1. SnSiC2 in P63mc: SevenNet-l3i5 (machine-learned potential) bulk modulus 154 GPa
2. spinel Ga2CdO4, neutral Ga antisite on the Cd site, 28-atom cell: DFT (PBEsol) calculated widest gap near the Fermi level 1.451 eV, calculated gap between filled and empty levels 0.000 eV; vs experimental value: undoped Ga2CdO4 (Fd-3m): band gap = 3.5 eV (powder, diffuse reflectance)
3. MgHgZnS3 in P3m1, (11-20) surface, 4.0 Å film: DFT (PBEsol) electron affinity 3.6 eV
4. Mg2PCl in P3m1, neutral Cl-site vacancy, 36-atom cell: PBE+D3 (remark: doubtful: a missing or small moment may come from starting with too little spin, or none) net spin moment of the cell 0.000 μB, largest spin moment on one atom 0.000 μB
5. BiSbSe3 in R3m, sheet, 1 layer: r2SCAN+D4 (remark: doubtful) electron affinity 4.8 eV
6. w-BN in P63mc: r2SCAN meta-GGA (remark: doubtful: it includes the strain energy of another functional's geometry) formation energy -1.3 eV/atom; vs experimental value: formation enthalpy = -263.2 kJ/mol (powder, 298.15 K, fluorine bomb calorimetry)
7. NbTaC2 (11-20) in P-6m2, 3.7 Å film: DFT (PBE) density of states at the Fermi level 0.268 states/eV per atom
8. BiSbSeTe2 in C2/m: r2SCAN+D3(BJ) lattice constant a 20.58 Å, lattice constant b 4.248 Å, lattice constant c 7.372 Å, density 6.902 g/cm³, mean distance to the nearest neighbour 2.975 Å, β of the conventional cell 96.88 °